Ba3FeSb2O6 [P-3m1, #164]
functional: CHGNet 0.3.0 (machine-learned potential)
elastic tensor component C44: 12.57 GPa
νH: 0.365
longitudinal sound velocity vl (polycrystalline): 3.321 km s⁻¹
isotropic aggregate VS: 1.530 km s⁻¹
Debye temperature from elastic constants: 192.4 K

TiWRu3Co3 [P-4m2, #115], -1% equibiaxial strain in (100)
functional: DFT (PBEsol)
electronic DOS in a window of about ±0.2 eV centered on the Fermi energy: 1.009 states/eV per atom
strain-induced change in total energy: 2.789 meV atom⁻¹
average in-plane normal stress (+ tensile, − compressive): -3.652 GPa

C13H16Ru [P-1, #2], under 6 GPa
functional: rVV10
mean atomic volume: 7 Å3/atom
measured: C13H16Ru (P-1) at ambient pressure: volume = 8.54 Å³/atom (100 K, diffraction)

ZrTe5 (zirconium pentatelluride) [Cmcm, #63], uniaxial strain ∥ [001]: +1.5%
functional: revPBE0
calculated Eg (direct): 0.531 eV
measured: unstrained ZrTe5 (Cmcm): optical gap = 0.07 eV (single crystal, sample B, sample-dependent absorption onset, optical conductivity)

Co5AlCu [I4mm, #107]
functional: PET-OMat-S (machine-learned potential)
lowest Γ-point phonon frequency excluding acoustic modes (imaginary reported as negative): 110.0 cm⁻¹

Sr2NiAu [P63/mmc, #194]
functional: r2SCAN meta-GGA
elastic tensor component C33: 33.33 GPa
elastic tensor component C44: 5.31 GPa
νH: 0.336
longitudinal sound velocity vl (polycrystalline): 2.755 km s⁻¹
isotropic aggregate VS: 1.370 km s⁻¹
Debye temperature from elastic constants: 143.5 K

XeCl4 [I4/m], at 4 GPa
functional: rVV10
harmonic average of the effective mass of holes over crystal directions: 1.133 mₑ
elastic tensor component C11: 59.20 GPa
elastic tensor component C12: 17.79 GPa
elastic tensor component C13: 8.41 GPa
elastic tensor component C33: 58.57 GPa

Sr3Au2Zn2As4 [P-3m1, #164]
functional: r2SCAN meta-GGA
crystal density: 6.836 g/cm^3
average nearest-neighbor distance: 2.736 Å
lattice parameter a: 4.403 Å
c lattice constant: 15.73 Å
mean distance between the gold site and the 3 closest atoms: 2.542 Å

Ta2Al [I4/mmm]
functional: DFT (PBEsol)
incompressibility: 173 GPa

Mg4In4Ge [Cm, #8]
functional: PET-OMAD-S (machine-learned potential)
enthalpy of formation: -0.1 eV atom⁻¹

La2Hf2O7 (LHO) [P21, #4]
functional: HSE06 hybrid DFT
electron effective mass m*: 2.23 mₑ

NaLaZr2O6 [P4/mmm, #123]
functional: SCAN
remark: doubtful: it includes the strain energy of another functional's geometry
enthalpy of formation: -3.5 eV atom⁻¹